First-principles data

1. VCo₂Pb (Fm3̄m, No. 225): LDA magnetic moment per atom 0.7 μB/atom
2. Na₂FeO₄ (Cmcm, No. 63), collinear AFM, moments changing sign from one (001) plane to the next: PBE magnetic moment per atom 0.0 μB/atom
3. ScFe₅ (P6/mmm, No. 191), pressurized to 6 GPa: PBE magnetic moment per atom 1.4 μB/atom
4. LaFeO₃ (Pm3̄m, No. 221): HSE06 magnetic moment per atom 1.0 μB/atom; vs experimental value: LaFeO3 (orthorhombic perovskite, Pnma): saturation moment per atom 0.0088 μB (single crystal, in a saturating field, weak ferromagnetic moment of canted antiferromagnet)
5. FeAu₂SiS₄, two-dimensional crystal: r2SCAN magnetic moment per atom 0.5 μB/atom
6. Fe3MnB2 (Fmm2): PBEsol magnetic moment per atom 0.9 μB/atom
7. Cr₃NiBi₄ (P3̄m1, No. 164): LAK magnetic moment per atom 1.4 μB/atom
8. FeTaO4 (P21/c): PBEsol (remark: not the ground state) magnetic moment per atom 0.8 μB/atom
9. FeI₃O₉ (P6₃, No. 173): r2SCAN magnetic moment per atom 0.0 μB/atom
10. Rb₂CoSe₂ (Ibam, No. 72): HSE03 (remark: not the ground state) magnetic moment per atom 0.6 μB/atom
11. MoVSe₄ (P6̄m2, No. 187), in the MoVS₄ lattice: PBE magnetic moment per atom 0.1 μB/atom
12. Ru₃Co₂Ni (Cmmm, No. 65): PBE magnetic moment per atom 0.3 μB/atom
13. Ti₃Co₃Ge₂Si (P6̄2m, No. 189), under biaxial strain of -1.5% in the (0001) plane: PBEsol magnetic moment per atom 0.0 μB/atom
14. Fe₆SnAs (P6̄m2, No. 187): SCAN magnetic moment per atom 2.0 μB/atom
15. MnFe₂Cu₂In (Cmc2₁, No. 36): PBE magnetic moment per atom 1.4 μB/atom
16. Li₂Cu₄FeO₄ (P4₂/nmc, No. 137): r2SCAN magnetic moment per atom 0.4 μB/atom
17. MnCo₃ (Pmmm, No. 47): PBEsol (remark: doubtful) magnetic moment per atom 0.3 μB/atom; vs experimental value: Co0.75Mn0.25 (alloy, Fm-3m): saturation moment per atom 0.5 μB (magnetisation)
18. TiCo (Pm3̄m, No. 221), +1.5% (001) biaxial strain, out-of-plane dimension fixed: LDA magnetic moment per atom 0.0 μB/atom
19. CaInCrF6 (P321): r2SCAN magnetic moment per atom 0.3 μB/atom
20. NiFe (R-3m): PBEsol magnetic moment per atom 1.6 μB/atom; vs experimental value: Fe0.5Ni0.5 (alloy, Fm-3m): saturation moment per atom 1.65 μB (magnetisation)
21. NaBaCo₂F₇ (Imma, No. 74): PBE+U magnetic moment per atom 0.0 μB/atom
22. BaCoOSe (Cmcm): LDA magnetic moment per atom 0.7 μB/atom
23. CrFeB₂ (I4₁md, No. 109), uniaxial strain ε = +2% along [110]: PBE magnetic moment per atom 0.5 μB/atom
24. MnPtTe2 (Imm2), +1.2% biaxial strain in the (001) plane: PBEsol magnetic moment per atom 0.9 μB/atom